First-principles data

DFT (LDA) run on ZrAuAl (P63/mmc) finished: electronic density of states near the Fermi level (within about 0.2 eV) = 0.805 states/eV per atom
MACE-MPA-0 (machine-learned potential) run on Zr8FeNi3 (P422) finished: compression modulus = 119 GPa
DFT-PBEsol run on Ta3TiRh4 (I4/mmm) (remark: without LO-TO splitting) finished: highest Γ-point phonon frequency = 257 1/cm
Stillinger-Weber (force field) run on ordered Hg0.5Zn0.5S (Pna21), biaxially strained by -1% in the (001) plane finished: strain energy = 1.411 meV per atom, mean biaxial stress (tension positive) = -1.048 GPa
PET-OMat-S (machine-learned potential) run on Ti2Pt2NiCuAl2 (P-4m2), at 5 gigapascals finished: frequency of the lowest Γ-point optical mode (negative values denote imaginary frequencies) = -28.63 1/cm
DFT-HSE06 run on PbGaAlSe4 (P4/nbm) (remark: without LO-TO splitting) finished: highest Γ-point phonon frequency = 401 1/cm
MACE-MPA-0 (machine-learned potential) run on LaCu2Si (R-3m) finished: Voigt–Reuss–Hill shear modulus = 38.24 GPa, Hill-averaged Young's modulus = 98.34 GPa, stiffness matrix element C11 = 174.7 GPa, stiffness matrix element C12 = 62.07 GPa, stiffness matrix element C13 = 43.11 GPa, stiffness matrix element C33 = 88.78 GPa
DFT-PBEsol run on ordered InAs0.75Sb0.25 (R3m), biaxially strained by -1.5% in the (0001) plane finished: frequency of the lowest Γ-point optical mode (negative values denote imaginary frequencies) = 28.48 1/cm
PET-OMAD-S (machine-learned potential) run on GaAl2N3 (I4/mmm), biaxially strained by -0.8% in the (001) plane finished: strain energy = 1.550 meV per atom, mean biaxial stress (tension positive) = -3.682 GPa
PET-OMat-S (machine-learned potential) run on V4SiS8 (F-43m) finished: compression modulus = 73 GPa
DFT-HSE06 run on GeBi2Te4 (R-3m), [1-100] axis strained uniaxially by -3.6% finished: calculated minimum direct energy gap = 0.984 eV; vs measured: unstrained GeBi2Te4 (R-3m): band gap 0.2 eV
DFT-HSE06 run on ordered CdSe0.2Te0.8 (R3m), biaxially strained by -1% in the (0001) plane (remark: without LO-TO splitting) finished: highest Γ-point phonon frequency = 185 1/cm
HSE12s run on chalcopyrite zinc tin arsenide (I-42d), biaxially strained by +1% in the (001) plane finished: calculated band gap E_g = 0.7 eV; vs measured: unstrained ZnSnAs2 (I-42d): band gap 0.7 eV (polycrystal, thermal gap from Arrhenius slope of high-temperature conductivity)
DFT-r2SCAN run on FrK2F3 (P-3m1), [0001] axis strained uniaxially by -1.2% finished: calculated band gap E_g = 6.0 eV
MACE-MPA-0 (machine-learned potential) run on In5P2AsN2 (R3m) finished: stiffness matrix element C44 = 23.46 GPa, Poisson's ratio ν_H in the Hill approximation = 0.328, H_V (empirical estimate) = 4.162 GPa, polycrystalline longitudinal sound velocity = 4.461 km/s, polycrystalline transverse sound velocity = 2.256 km/s, Θ_D (elastic) = 266.1 K
DFT-HSE06 run on TiIrAgAl6 (P4mm) finished: electronic density of states near the Fermi level (within about 0.2 eV) = 0.308 states/eV per atom